Computed values

[GGA-PBEsol] intermetallic IrCoCu₂Al₄ in Cmm2, Fe dopant on a Cu site, 1 of 8 replaced: average DOS within approximately ±0.4 eV of the Fermi level = 0.244 states/eV per atom, spin polarisation in the vicinity of the Fermi level = -52.60 %, net spin magnetisation per cell = 2.185 μB, highest spin moment of any atom = 1.738 μB
[GGA-PBE] nickel (Ni) in Fm3̄m: average DOS within approximately ±0.4 eV of the Fermi level = 1.496 states/eV per atom, spin polarisation in the vicinity of the Fermi level = -65.13 %, highest spin moment of any atom = 0.645 μB; vs observed: ordered moment = 0.6 μB (for Ni, reduced to saturation at 0 K)
[rev-vdW-DF2] Sn₄Si₄C₅Ge₃ in Pm, P dopant on a C site (next to 3 Si), x_P = 10% (remark: doubtful: the cells may differ in a second way, such as a distortion that only some of them made, so their differences needn't come from the stated change): average DOS within approximately ±0.4 eV of the Fermi level = 0.153 states/eV per atom
[DFT-LDA] titanium selenide Ti₉Se₂ in Pbam: average DOS within approximately ±0.4 eV of the Fermi level = 1.146 states/eV per atom
[PBE+D3(BJ)] intermetallic Li₂CaAg₃ in P3̄m1: average DOS within approximately ±0.4 eV of the Fermi level = 0.378 states/eV per atom
[GGA-PBEsol] intermetallic Be₃Ti in C2/m, neutral vacant Be site (site 2 of 3), supercell size: 36 atoms: average DOS within approximately ±0.4 eV of the Fermi level = 0.556 states/eV per atom, spin polarisation in the vicinity of the Fermi level = -3.59 %, net spin magnetisation per cell = 5.437 μB, highest spin moment of any atom = 0.583 μB
[rev-vdW-DF2] Pt3SSe5 in Cm: average DOS within approximately ±0.4 eV of the Fermi level = 0.265 states/eV per atom
[GGA-PBE] tantalum tungsten molybdenum selenide TaW₂MoSe₈ in Pmm2, neutral vacant W site (site 2 of 2), supercell size: 24 atoms: average DOS within approximately ±0.4 eV of the Fermi level = 0.604 states/eV per atom
[GGA-PBEsol] strontium zirconium ruthenium oxide Sr₂ZrRuO₆ in I4/m: average DOS within approximately ±0.4 eV of the Fermi level = 0.295 states/eV per atom, spin polarisation in the vicinity of the Fermi level = -59.87 %, highest spin moment of any atom = 1.388 μB
[GGA-PBE] TaSiC₂ in P4̄m2, N dopant on a C site, 1 of 16 replaced: average DOS within approximately ±0.4 eV of the Fermi level = 0.475 states/eV per atom
[GGA-PBEsol] δ-molybdenum mononitride in P6₃mc, neutral vacant Mo site (site 1 of 2), supercell size: 32 atoms: average DOS within approximately ±0.4 eV of the Fermi level = 0.430 states/eV per atom
[LAK] Si₂CGe in P3m1, B dopant on a C site (site 2 of 2), x_B = 25%: average DOS within approximately ±0.4 eV of the Fermi level = 0.122 states/eV per atom
[r²SCAN] Si₃C in P3m1, neutral C-on-Si antisite (site 3 of 9), supercell size: 36 atoms: average DOS within approximately ±0.4 eV of the Fermi level = 0.172 states/eV per atom
[GGA-PBEsol] calcium copper phosphide CaCuP in P6₃/mmc, Pb dopant on a Cu site, 1 of 8 replaced: average DOS within approximately ±0.4 eV of the Fermi level = 0.286 states/eV per atom
[GGA-PBE] intermetallic ZrCo₂ in Fd3̄m, Mo dopant on a Co site, x_Mo = 25%: average DOS within approximately ±0.4 eV of the Fermi level = 1.079 states/eV per atom
[GGA-PBEsol] nickel disilicide (NiSi₂) in Fm3̄m, Mn dopant on a Ni site, 1 of 8 replaced: average DOS within approximately ±0.4 eV of the Fermi level = 0.240 states/eV per atom
[GGA-PBEsol] TiGeSi in Fdd2, (100) facet, thickness t = 4.9 Å: average DOS within approximately ±0.4 eV of the Fermi level = 0.536 states/eV per atom
[GGA-PBEsol] zirconium titanium nitride ZrTi₄N₅ in I4/m, neutral O interstitial, supercell size: 30 atoms: average DOS within approximately ±0.4 eV of the Fermi level = 0.375 states/eV per atom
[r²SCAN] titanium tantalum silicide Ti₃Ta₂Si₃ in Ama2, Sc dopant on a Ta site (15-fold site), x_Sc = 25%: average DOS within approximately ±0.4 eV of the Fermi level = 0.596 states/eV per atom
[DFT-LDA] intermetallic CuAl₃ in P3̄m1, Ga dopant on an Al site (next to 9 Al and 3 Cu), 1 of 27 replaced: average DOS within approximately ±0.4 eV of the Fermi level = 0.312 states/eV per atom
[PW91] Hf4AgZnAl2Ga4 in P-1: average DOS within approximately ±0.4 eV of the Fermi level = 0.517 states/eV per atom
[GGA-PBE] intermetallic FeCo₂Ni in P4/mmm, Zn dopant on a Ni site, x_Zn = 25%: average DOS within approximately ±0.4 eV of the Fermi level = 0.922 states/eV per atom, spin polarisation in the vicinity of the Fermi level = -52.57 %, net spin magnetisation per cell = 24.66 μB, highest spin moment of any atom = 2.647 μB
[AM05] HfZr₄C₂N₃ in Cm, neutral vacant Zr site (site 1 of 4), supercell size: 30 atoms: average DOS within approximately ±0.4 eV of the Fermi level = 0.220 states/eV per atom
[r²SCAN] B20 PtAl in P213, neutral Al-on-Pt antisite, 32-atom cell: average DOS within approximately ±0.4 eV of the Fermi level = 0.167 states/eV per atom
[SCAN] Cr3Si-type triniobium aluminide, neutral Nb-on-Al antisite, supercell size: 32 atoms: average DOS within approximately ±0.4 eV of the Fermi level = 1.082 states/eV per atom
[PBE+D3(BJ)] tantalum molybdenum sulfide TaMoS₄ in P3̄m1, Bi dopant on a S site (site 1 of 4), 1 of 24 replaced (remark: doubtful: the average over energy may be far from the value at the Fermi level itself, and can even change the other way): average DOS within approximately ±0.4 eV of the Fermi level = 0.260 states/eV per atom
[r²SCAN] CdTiH₃F₃ in Pmmm: average DOS within approximately ±0.4 eV of the Fermi level = 0.116 states/eV per atom, spin polarisation in the vicinity of the Fermi level = 72.92 %, highest spin moment of any atom = 0.381 μB
[WC] intermetallic NiPtCd₂Al₈ in P2/m: average DOS within approximately ±0.4 eV of the Fermi level = 0.322 states/eV per atom, formation energy referenced to the R3̄m phases of PtCdAl₄ and NiCdAl₄ = 2.776 meV per atom
[TPSS] titanium tantalum aluminum carbide TiTa₃Al₂C₂ in P3m1, neutral vacant Ta site (site 2 of 3), supercell size: 32 atoms: average DOS within approximately ±0.4 eV of the Fermi level = 0.350 states/eV per atom
[GGA-PBE] Al₈C₃Ge₃ in Cm: average DOS within approximately ±0.4 eV of the Fermi level = 0.178 states/eV per atom
[DFT-LDA] PbCdTe2 in R-3m, neutral Cd-on-Te antisite, 28-atom cell: average DOS within approximately ±0.4 eV of the Fermi level = 0.253 states/eV per atom
[GGA-PBEsol] HfTiSi2 in R-3m, Nb substituting for Ti, 1 in 8: average DOS within approximately ±0.4 eV of the Fermi level = 0.316 states/eV per atom